{"compound": "half-Heusler LiAuSb", "method": "rev-vdW-DF2", "density of electronic states g(E) within roughly 0.4 eV on either side of the Fermi level [states/eV per atom]": 0.438}
{"compound": "monoclinic ordered Hf0.5Ti0.5N", "space_group": "#12", "method": "PBE", "density of electronic states g(E) within roughly 0.4 eV on either side of the Fermi level [states/eV per atom]": 0.405}
{"compound": "orthorhombic NbW3S8", "space_group": "#25", "system": "+2.25% shear, axes [100] and [001]", "method": "PBE+D3(BJ)", "density of electronic states g(E) within roughly 0.4 eV on either side of the Fermi level [states/eV per atom]": 0.230, "energy difference ΔE with respect to the unstrained lattice [meV/atom]": 2.469, "shear stress [GPa]": 2.018}
{"compound": "orthorhombic SrInGe", "space_group": "#62", "method": "PBE+D3(BJ)", "density of electronic states g(E) within roughly 0.4 eV on either side of the Fermi level [states/eV per atom]": 0.350}
{"compound": "hexagonal ScMn6Sn6", "space_group": "#191", "system": "spins antiparallel between neighbouring (0001) planes", "method": "PBE", "density of electronic states g(E) within roughly 0.4 eV on either side of the Fermi level [states/eV per atom]": 0.687, "largest local magnetic moment (spin contribution) [Bohr magnetons]": 2.612, "observed": "ScMn6Sn6 (P6/mmm): ordered moment = 2.19 μB (for Mn, 2 K, neutron diffraction)"}
{"compound": "hexagonal WMo6C7", "space_group": "#187", "system": "biaxially strained by +0.8% in the (11-20) plane", "method": "r²SCAN", "density of electronic states g(E) within roughly 0.4 eV on either side of the Fermi level [states/eV per atom]": 0.200, "energy difference ΔE with respect to the unstrained lattice [meV/atom]": 3.262, "average in-plane stress (tensile positive) [GPa]": 6.448}
{"compound": "AlP2N3", "space_group": "C2/m", "system": "-0.5% biaxial strain in the (001) plane", "method": "vdW-DF-C09", "remark": "doubtful", "density of electronic states g(E) within roughly 0.4 eV on either side of the Fermi level [states/eV per atom]": 0.169}
{"compound": "monoclinic ordered NiGe0.125Si0.875", "space_group": "#8", "system": "biaxially strained by -0.8% in the (001) plane", "method": "BLYP", "density of electronic states g(E) within roughly 0.4 eV on either side of the Fermi level [states/eV per atom]": 0.279}